Calculated properties

RbCaH3 (Pm-3m), Y substituting for Ca, 12.5% Y
functional: PBEsol
remark: doubtful
net spin moment of the cell: 0.333 μB
largest spin moment on one atom: 0.049 μB

Cd7Se5Te2 (I-4m2)
functional: HISS
computed widest gap near the Fermi level: 1.607 eV
computed gap between filled and empty levels: 1.607 eV

B20 NiSi (P213), C substituting for Si, 1 in 16
functional: HSE12
density of states within about 0.4 eV of the Fermi level: 0.163 states/eV per atom

Zr2Zn2GaAl, (11-20) film, about 8 Å thick, with In for the outermost Al
functional: MS0
density of states within about 0.2 eV of the Fermi level: 0.577 states/eV per atom

Ba1 Cl4 Pd1 (No. 60)
functional: r2SCAN
lattice constant a: 6.925 Å
lattice constant b: 12.63 Å
lattice constant c: 7.529 Å
lab value: a = 6.867, b = 12.588, c = 7.502 Å (diffraction, on the paper's own axes)

K2 O3 Pb2 (No. 199), neutral V<sub>K</sub> defect, calculated in a cell of 28 atoms
functional: r2SCAN
mean outward shift of the defect site's first shell of neighbours: 0.180 Å
largest shift of a host atom: 0.253 Å

Al1 Cu1 V1 (No. 107), neutral H<sub>i</sub> defect, vs. pure elements, 27 atoms/cell
functional: PET-OMat-S (machine-learned potential)
formation energy: -0.09 eV

Nb1 O8 Ta1 V2 (No. 35), neutral Vac<sub>V</sub> defect (site 2 of 2), vs. pure elements, 24 atoms/cell
functional: PBEsol
formation energy: 3.51 eV

As4 O2 S3 Se1 (No. 8)
functional: SevenNet-0+D3(BJ) (machine-learned potential)
highest zone-centre vibration of the computed cell: 623.2 cm⁻¹

Fr1 Hg1 Li1 S2 (No. 119)
functional: PBEsol
remark: doubtful
static dielectric constant: 13.8

Ba2 H6 Mg1 (No. 225), (111) surface plane, 18.4-Å-thick slab
functional: rev-vdW-DF2
electron affinity: 1.55 eV

Al3 Mn1 Sc3 Si2 (No. 157)
functional: optB88-vdW
remark: not the ground state
density of states within about 0.4 eV of the Fermi level: 0.526 states/eV per atom
spin polarisation near the Fermi level: -45.05 %
largest spin moment on one atom: 1.660 μB

Ag1 Ti2 Zr3 (No. 123), (101) surface plane, 11.9-Å-thick slab
functional: LDA
remark: doubtful: it includes the strain energy of another functional's geometry
surface energy: 1.93 J/m²

Cu1 Mg1 P1 (No. 186), (11-20) surface plane, 11.8-Å-thick slab
functional: AM05
remark: doubtful: it includes the strain energy of another functional's geometry
surface energy: 1.02 J/m²

Al3 As3 Ga2 Sb2 (No. 119)
functional: PBEsol
remark: doubtful
mean electronic relative permittivity: 13.13
long-wavelength refractive index (mean over directions): 3.623

pyrite-type GeN<sub>2</sub>, (110) surface plane, 6.6-Å-thick slab
functional: PBEsol
computed band gap: 0.00 eV

K4 O5 Rh1 (No. 79)
functional: r2SCAN
lattice constant a: 8.052 Å
lattice constant c: 5.362 Å

Co1 Ge1 Ti1 (No. 186), (10-10) surface plane, 6.9-Å-thick slab
functional: LDA
density of states within about 0.2 eV of the Fermi level: 1.210 states/eV per atom

Cr2 Fe1 (No. 69)
functional: r2SCAN
lattice constant a: 2.860 Å
lattice constant b: 3.944 Å
lattice constant c: 12.07 Å
density: 7.795 g/cm³

As1 Mg1 P1 Si1 (No. 9), (010) surface plane, 12.4-Å-thick slab
functional: r2SCAN
ionization energy: 5.48 eV

MnIr5 (Cmmm), (010) surface, 5.7 Å film
functional: PBEsol+DMFT
largest lasting moment of a d shell in the paramagnet: 2.036 μB
largest instantaneous moment of a d shell: 2.722 μB

Al1 Au1 Ni1 Zr1 (No. 164)
functional: WC
density of states within about 0.2 eV of the Fermi level: 0.495 states/eV per atom

ordered Zr<sub>0.5</sub>Ti<sub>0.5</sub>N (No. 141)
functional: LDA
density of states within about 0.2 eV of the Fermi level: 0.412 states/eV per atom

As3 In7 P4 (No. 1), Ge<sub>P</sub> defect (site 4 of 4), 1 of 8 replaced
functional: HSE06
computed widest gap near the Fermi level: 0.601 eV
computed gap between filled and empty levels: 0.000 eV

As1 Cu1 In2 S2 (No. 119)
functional: HSE06
computed smallest direct gap: 0.635 eV

Cd1 In4 S1 Sb4 (No. 160), (11-20) surface plane, 4.5-Å-thick slab
functional: r2SCAN
surface energy: 0.33 J/m²

K2Li4AsSb (Pmm2), Si substituting for Sb, 1 in 4
functional: AM05
remark: doubtful: the moment doesn't fit the electron count, so bands are partly filled on this k-mesh
net spin moment of the cell: 0.777 μB
largest spin moment on one atom: 0.127 μB

Ba1 In2 Pd1 Pt1 (No. 129)
functional: r2SCAN+SOC
remark: doubtful: it includes the strain energy of another functional's geometry
formation energy: -0.74 eV per atom

Bi2 F8 Zn1 (No. 12), (010) surface plane, 3.7-Å-thick slab
functional: HISS
computed smallest direct gap: 6.107 eV

Nb2MoVS8 (P-6m2)
functional: EV93
density of states within about 0.4 eV of the Fermi level: 0.328 states/eV per atom
spin polarisation near the Fermi level: -31.27 %
largest spin moment on one atom: 0.971 μB

Ag1 Cl6 Cs2 Fe1 (No. 225), (110) surface plane, 14.3-Å-thick slab
functional: HSEsol
remark: not the ground state
electron affinity: 5.10 eV

Ni3 Ta2 (No. 129), (100) surface plane, 7.8-Å-thick slab
functional: BLYP
remark: doubtful: it includes the strain energy of another functional's geometry
surface energy: 2.45 J/m²